With HSEsol, we obtain for B2 RuAl (Pm-3m) (+4.5% shear strain between [001] and [110]) a computed energy band gap of 0.00 eV. When unstrained RuAl (Pm-3m) is measured, the band gap is 0 eV (metallic, no gap).
With DFT-HSE06, we obtain for MoWSi4C6 (No. 156) a computed energy band gap of 0.00 eV.
With HLE16, we obtain for Al2GaN3 (No. 164) (under uniaxial strain of -1% in the [11-20] direction) a computed energy band gap of 3.37 eV. In experiments on Al2GaN3 (alloy, P63mc), the band gap is 4.87 eV (film, optical transmittance and reflectance).
With rSCAN, we obtain for lithium niobate-type zinc metagermanate a computed energy band gap of 2.35 eV.
Calculations on V4GeSn3 (No. 38) with DFT-HSE06 yield a computed energy band gap of 0.00 eV.
With DD-RSH-CAM, we obtain for Au2HgSiSSe3 (Cm) a computed energy band gap of 1.78 eV.
With r2SCAN+SOC, we obtain for Pt4La4SbP3 (No. 44) (in the La4Pt4SbAs3 lattice) a computed energy band gap of 0.00 eV.
Calculations on LaRbS2 (No. 164) with DFT (LDA) yield a computed energy band gap of 2.57 eV. As measured, LaRbS2 (R-3m) has a band gap of 3.84 eV (doped, band edge in photoluminescence excitation).
With DFT-HSE06, we obtain for Zn2Hg2MgS5 (No. 44) a computed energy band gap of 1.70 eV.
Calculations on MgPd2Ag (P4/mmm) with HSE12s yield a computed energy band gap of 0.00 eV.
With rVV10, we obtain for WRe2O8 (P-3m1) a computed energy band gap of 0.00 eV.
Calculations on Sc4In2YLaTe4 (No. 107) with DFT-HSE06 yield a computed energy band gap of 0.00 eV.
Calculations on ZnAuCuGeSe4 (No. 82) with DFT-HSE06 yield a computed energy band gap of 0.71 eV.
Calculations on InScSb2S6 (No. 160) with PBE0 yield a computed energy band gap of 1.71 eV.
Calculations on MgCsRbCl4 (No. 107) with optB88-vdW yield a computed energy band gap of 4.78 eV.
With DD-RSH-CAM, we obtain for Mg3Zn3S2Te2Se2 (Cm) a computed energy band gap of 2.53 eV.